{"formula": "RbBiF6", "sg": "P42/mcm", "xc": "r²SCAN", "volume [Å³ per atom]": 19.3, "observed": "RbBiF6 (R-3): volume 16.93 Å³/atom (diffraction)"}
{"formula": "LiF₃", "sg": "R3̄m, #166", "xc": "r²SCAN", "smallest fluorine–fluorine separation d_min [Å]": 1.69, "minimum Li–F interatomic distance [Å]": 2.01}
{"formula": "Sc₃AuAl₃Ge₂", "sg": "P6̄2m, #189", "xc": "r²SCAN", "interband ε2 at 0.5 eV": 48, "interband ε2 at 0.75 eV": 30, "interband ε2 at 1 eV": 29, "interband ε2 at 1.25 eV": 22, "interband ε2 at 1.5 eV": 24, "interband ε2 at 2 eV": 20}
{"formula": "Ag₂Cl₆F", "sg": "C2/c, #15", "xc": "r²SCAN+rVV10", "average net Bader charge per Ag atom [e]": 0.98, "average net Bader charge per Cl atom [e]": -0.23, "average net Bader charge per F atom [e]": -0.60}
{"formula": "AgSeS₂O₈", "sg": "C2/m, #12", "xc": "r²SCAN+rVV10", "average net Bader charge per Ag atom [e]": 0.82, "average net Bader charge per Se atom [e]": 1.60, "average net Bader charge per S atom [e]": 3.99, "average net Bader charge per O atom [e]": -1.30}
{"formula": "CaScNi₂P₂", "sg": "P3̄m1, #164", "xc": "r²SCAN", "minimum Ni–P interatomic distance [Å]": 2.20, "minimum Sc–Ni interatomic distance [Å]": 2.80, "minimum Ca–P interatomic distance [Å]": 3.03}
{"formula": "TaMoRhPt", "sg": "Pmmm, #47", "xc": "r²SCAN", "tantalum 5d occupation number per atom": 3.9, "mean energy of the filled tantalum 5d states measured from the Fermi level [eV]": -2.91, "molybdenum 4d occupation number per atom": 5.3, "mean energy of the filled molybdenum 4d states measured from the Fermi level [eV]": -2.58, "rhodium 4d occupation number per atom": 8.2, "mean energy of the filled rhodium 4d states measured from the Fermi level [eV]": -3.13}
{"formula": "InSb₂Se₃", "sg": "P3̄m1, #164", "xc": "r²SCAN+rVV10", "reflectance trough wavelength [nm]": 530, "reflectance at the local minimum of the reflection spectrum [%]": 43}
{"formula": "FeNi₁₅Zn₄", "sg": "P4/mmm, #123", "xc": "r²SCAN", "average net Bader charge per Fe atom [e]": 0.53, "average net Bader charge per Ni atom [e]": -0.12, "average net Bader charge per Zn atom [e]": 0.32}
{"formula": "Y₃Mg₃PdGe₂", "sg": "P6̄2m, #189", "xc": "r²SCAN", "yttrium 4d occupation number per atom": 2.2, "mean energy of the filled yttrium 4d states measured from the Fermi level [eV]": -1.96, "palladium 4d occupation number per atom": 9.5, "mean energy of the filled palladium 4d states measured from the Fermi level [eV]": -3.22, "germanium 4s occupation number per atom": 1.4, "mean energy of the filled germanium 4s states measured from the Fermi level [eV]": -8.59}
{"formula": "CsAlO₂", "sg": "Fd3̄m, #227", "xc": "r²SCAN", "rate of change of the band gap with pressure [meV/GPa]": 83.2, "calculated volumetric deformation potential of the energy gap [eV]": -8.50, "calculated aV (lowest direct gap) [eV]": -8.53, "bulk modulus under hydrostatic loading [GPa]": 102}
{"formula": "ordered Bi₂Se₂.₅S₀.₅", "sg": "C2/m, #12", "xc": "r²SCAN+rVV10", "electron effective mass mn* (density of states) [mₑ]": 0.24, "effective DOS Nc (T = 300 K) [per cm³]": 3e+18, "gap to the next-higher conduction band [eV]": 0.52, "mh [mₑ]": 0.81, "density of states effective mass of holes [mₑ]": 2.8, "effective valence band density of states (300 K) [per cm³]": 1.2e+20}
{"formula": "C₁₁H₁₂N₂OS", "sg": "P1̄, #2", "xc": "r²SCAN+rVV10", "electron effective mass mn* (density of states) [mₑ]": 9.5, "effective DOS Nc (T = 300 K) [per cm³]": 7.3e+20, "gap to the next-higher conduction band [eV]": 0.10, "mh [mₑ]": 11, "density of states effective mass of holes [mₑ]": 7.0, "effective valence band density of states (300 K) [per cm³]": 4.7e+20}
{"formula": "Ni2Pt3Ag", "sg": "P-3m1", "xc": "r²SCAN", "volume [Å³ per atom]": 14.3}
{"formula": "BaTeO₃", "sg": "P2₁/c, #14", "xc": "r²SCAN", "minimum Te–O interatomic distance [Å]": 1.86, "minimum Ba–O interatomic distance [Å]": 2.66}
{"formula": "ScRhPtIn", "sg": "I4̄m2, #119", "xc": "r²SCAN", "ρλ product along the least favorable axis [×10⁻¹⁶ Ω m²]": 49.5}
{"formula": "NaCu₃VS₄", "sg": "P4̄3m, #215", "xc": "r²SCAN", "minimum V–S interatomic distance [Å]": 2.21, "minimum Cu–S interatomic distance [Å]": 2.36, "minimum Na–S interatomic distance [Å]": 2.63}
{"formula": "Mo₂Pd₃Pt", "sg": "Pmm2, #25", "xc": "r²SCAN", "Mo 4d partial density of states at the Fermi level per eV per Mo atom": 1.10, "Pd 4d partial density of states at the Fermi level per eV per Pd atom": 0.32, "Pt 5d partial density of states at the Fermi level per eV per Pt atom": 0.36}
{"formula": "Y₅Zn₂Sn", "sg": "I4/mcm, #140", "xc": "r²SCAN", "absorption cross section per unit volume of a small sphere in water from 400 to 700 nm [μm²/μm³]": 24, "absorption cross section per unit volume of a small sphere in water from 700 to 1350 nm [μm²/μm³]": 6.6}
{"formula": "Y₃O₂F₅", "sg": "Pnma, #62", "xc": "r²SCAN", "minimum Y–O interatomic distance [Å]": 2.20, "minimum Y–F interatomic distance [Å]": 2.22}
{"formula": "Ca₃CuGa₃Sn₂", "sg": "P6̄2m, #189", "xc": "r²SCAN", "elastic tensor component C11 [GPa]": 89.7, "elastic tensor component C12 [GPa]": 40.6, "elastic tensor component C13 [GPa]": 27.9, "elastic tensor component C33 [GPa]": 111, "elastic tensor component C44 [GPa]": 45.5}
{"formula": "Be2GeSiP4", "sg": "I-4", "xc": "HSE06", "calculated minimum vertical gap between the valence and conduction bands [eV]": 1.93, "calculated band gap with SOC [eV]": 1.54}
{"formula": "LaYCo₂Ge₄", "sg": "Amm2, #38", "xc": "r²SCAN", "heat of formation [eV per atom]": -0.63}
{"formula": "InTiTe₂", "sg": "P3̄m1, #164", "xc": "r²SCAN+rVV10", "ρλ product along the least favorable axis [×10⁻¹⁶ Ω m²]": 38.1, "degree of transport spin polarisation [%]": -24}